AgInSe2 (R-3m) by GGA-PBEsol → compression modulus 74 GPa; vs lab value: AgInSe2 (chalcopyrite, I-42d): bulk modulus 42 GPa
Fe4C2AsSe (P-6m2) by MACE-MPA-0 (machine-learned potential) → compression modulus 107 GPa
CaPtPdGe₂ (I4̄m2, No. 119), at the lattice parameters of CaCoPdGe₂ by r²SCAN → compression modulus 136 GPa
B1 NpTe by PET-OMat-S (machine-learned potential) → compression modulus 59 GPa; vs lab value: bulk modulus 62 GPa
LiHg2TlS4 (I-42m) by GGA-PBEsol → compression modulus 45 GPa
Ca₂MgAuN (P4/mmm, No. 123), at the lattice parameters of Ca₂MgZnN by r²SCAN → compression modulus 59 GPa
VMoP₂ (P6₃/mmc, No. 194), at the lattice parameters of MnMoP₂ by r²SCAN → compression modulus 207 GPa
CrAg₂ (Cmcm, No. 63) by SevenNet-0 (machine-learned potential) (remark: not the ground state) → compression modulus 75 GPa
Sr₂Au₆Pb (Fm3̄m, No. 225) by PET-MAD-S 1.6 (machine-learned potential) → compression modulus 61 GPa
ZrSe₂ (R3̄m, No. 166) by LDA → compression modulus 36 GPa
Sr₂GeO₂S₂ (C2/m, No. 12) by PBEsol+D3 → compression modulus 73 GPa
Cu₈GaGe₂ (Immm, No. 71) by r²SCAN → compression modulus 130 GPa
half-Heusler TiNiSn (F4̄3m, No. 216) by GGA-PBEsol → compression modulus 138 GPa; vs lab value: bulk modulus 124.9 GPa
MgAlBr6 (Fm-3m) by MACE-MPA-0 (machine-learned potential) → compression modulus 25 GPa
CeSb₅ (C2/m, No. 12) by PET-OMat-S (machine-learned potential) → compression modulus 50 GPa
HfSnGe₂O₈ (C2/m, No. 12) by GGA-PBEsol → compression modulus 220 GPa
Cr₂GaC MAX phase (P6₃/mmc, No. 194) by HSE → compression modulus 227 GPa; vs lab value: bulk modulus 188 GPa (MAX phase)
WRh₃ (Pm3̄m, No. 221) by PET-MAD-S 1.6 (machine-learned potential) → compression modulus 257 GPa
PtSe2O8 (C2/m), on the lattice of PtS2O8 by r2SCAN+rVV10 → compression modulus 43 GPa
Zr₂Te (P6₃/mmc, No. 194) by PET-OMat-S (machine-learned potential) → compression modulus 86 GPa
USb (Fm-3m) by r²SCAN (remark: doubtful) → compression modulus 57 GPa; vs lab value: bulk modulus 62 GPa (6-coordinated)
MgZr₃P (Pm3̄m, No. 221) by MACE-MPA-0 (machine-learned potential) → compression modulus 87 GPa
Zr₅Si₂C₃ (R3̄m, No. 166), at the lattice parameters of Zr₅Ga₂C₃ by r²SCAN → compression modulus 137 GPa
Pb2Hg2STe3 (C2/m) by MACE-MPA-0 (machine-learned potential) → compression modulus 17 GPa
Pt₂Ni₃Ge₄ (P3m1, No. 156) by GGA-PBEsol → compression modulus 167 GPa
Zn₃Se₂Te (P3m1, No. 156) by SevenNet-0 (machine-learned potential) → compression modulus 51 GPa
CoIr₂Pd₂ (I4/mmm, No. 139) by MACE-MPA-0 (machine-learned potential) → compression modulus 246 GPa
CdHg₂ZnTe₄ (P4̄m2, No. 115) by r²SCAN → compression modulus 42 GPa
P₂Se₃ (P3̄m1, No. 164) by PBEsol+D3(BJ) → compression modulus 61 GPa
Be₂CdSe₃ (Cc, No. 9) by PET-OMAD-S+D3(BJ) (machine-learned potential) → compression modulus 70 GPa
Ni₄SiGe (Pmn2₁, No. 31) by r²SCAN → compression modulus 195 GPa
Pt₂Ni₃Pb₄ (P3m1, No. 156) by GGA-PBEsol → compression modulus 118 GPa